PBE predicts that lithium tungstate (Li2WO4) [I-4, #82] (no spin) has an E_form of -2.2 eV/atom. In experiments on Li2WO4 (R-3), the formation enthalpy is -1603 kJ/mol, or -2.373 eV/atom.
r2SCAN gives Zr3NiC4 [Immm] a cell volume per atom of 12 Å³/atom.
r2SCAN+D4 gives SiH2S [P21/c] a D_calc of 1.72 g/cm^3.
PBE gives antimony trifluoride (SbF3) [R-3, #148] a cell volume per atom of 22 Å³/atom. Experiment gives SbF3 (Ama2) a volume of 16.76 Å³/atom (diffraction).
r2SCAN predicts that diniobium nitride (Nb2N) [I41/amd, #141] has a cell volume per atom of 13 Å³/atom.
PBE predicts that Mn3CuC [Pm-3m, #221] has a D_calc of 6.91 g/cm^3, an atomization energy per atom of 4.52 eV/atom and a Fermi-level density of states of 0.55 per eV per atom.
r2SCAN predicts that HfFeH3 [Cmcm, #63] has a site magnetic moment (max.) of 0.96 μB, a volume magnetization μ0M of 0.00 T and an energy change from FM to the most stable non-FM ordering of -77 meV per magnetic atom.
r2SCAN predicts that RbPd2Tl [R-3m, #166] has a cell volume per atom of 29 Å³/atom.